Calculations on TiNb7N8 (Cmmm) with DFT-PBEsol yield a calculated E_g of 0.00 eV. As measured, Cd0.2Zn0.8Se (alloy, zincblende, F-43m) has a band gap of 2.37 eV (film, 300 K, spectroscopic ellipsometry). Calculations on rhombohedral ordered Cd0.2Zn0.8Se (R3m) with DFT-PBE yield a calculated E_g of 0.90 eV. Calculations on rhombohedral Nb3Hf2N5 (R-3m) (under 10 GPa pressure) with DFT-PBE yield a calculated E_g of 0.00 eV. With hybrid DFT (HSE06), we obtain for Pb2HfTiO6 (P4/mmm) a calculated E_g of 2.84 eV. As measured, AlGaO3 (alloy, R-3c) has a band gap of 6.45 eV (film, XPS energy-loss onset). Calculations on rhombohedral AlGaO3 (R-3c) with DFT (r2SCAN) yield a calculated E_g of 3.49 eV. Calculations on SrPbHf2O6 (P42/mcm) with DFT (LDA) yield a calculated E_g of 3.19 eV. Calculations on ScVZn2 (P4/mmm) (no spin) with DFT-PBEsol yield a calculated E_g of 0.00 eV. Calculations on monoclinic ZrCl4 (P2/c) with HSE03 yield a calculated E_g of 4.58 eV. As measured, HfO2 (monoclinic, P21/c) has a band gap of 5.7 eV. Calculations on rutile HfO2 with HSE06@PBE yield a calculated E_g of 5.84 eV. Experiment gives unstrained AgCl (Fm-3m) a band gap of 3.25 eV. With DFT-PBE, we obtain for rock-salt AgCl (Fm-3m) (biaxially strained by -3% in the (110) plane) a calculated E_g of 0.77 eV. In the lab, SnPbO3 (Fd-3m) shows a band gap of 2.8 eV (powder, UV-vis diffuse reflectance). With DFT (r2SCAN), we obtain for tetragonal SnPbO3 (P4mm) a calculated E_g of 1.91 eV. Experiment gives unstrained RbBr (rocksalt, Fm-3m) a band gap of 7.4 eV. Calculations on cubic RbBr (Pm-3m) (shear strain of +4.5% between the [001] and [110] directions) with DFT (r2SCAN) yield a calculated E_g of 4.83 eV. With HSE06@PBE, we obtain for Ge3Si3N8 (P-6) (+1.6% biaxial strain in the (0001) plane, other dimensions held) a calculated E_g of 4.34 eV. In the lab, NbAgO3 (phase not stated) shows a band gap of 2.86 eV. With DFT-PBE, we obtain for orthorhombic NbAgO3 (Cmcm) a calculated E_g of 0.94 eV. Calculations on monoclinic LiKH2Te2 (Pm) (uniaxially strained by +1.6% along [001]) with HSE06@PBE yield a calculated E_g of 3.13 eV. In the lab, Sc2O3 (Ia-3) shows a band gap of 5.7 eV. Calculations on rhombohedral Sc2O3 (R-3) with DFT (r2SCAN) yield a calculated E_g of 4.72 eV. With DFT (r2SCAN), we obtain for tetragonal Ni8PI (P-4) (using the Pd8PI cell parameters) a calculated E_g of 0.00 eV. With DFT-PBE, we obtain for rhombohedral TaNbLi2Se6 (R-3) a calculated E_g of 0.00 eV. Calculations on trigonal ordered In0.25Ga0.75Se (P3m1) with optB88-vdW yield a calculated E_g of 0.46 eV. With DFT (r2SCAN), we obtain for Ti2MoAlC2 (P63mc) (-3% biaxial strain in the (11-20) plane, other dimensions held) a calculated E_g of 0.00 eV. With PBE+D3(BJ), we obtain for monoclinic Al2Ga6NP7 (Pm) (biaxially strained by +0.8% in the (100) plane) a calculated E_g of 0.74 eV. With LAK, we obtain for hexagonal AlBe (P-6m2) (under 8 GPa pressure) a calculated E_g of 0.00 eV. With DFT-PBE, we obtain for monoclinic Cd2Au3 (C2/m) (uniaxially strained by -1% along [010]) a calculated E_g of 0.00 eV. With DFT (LDA), we obtain for HfSnS4 (I-4m2) a calculated E_g of 0.76 eV.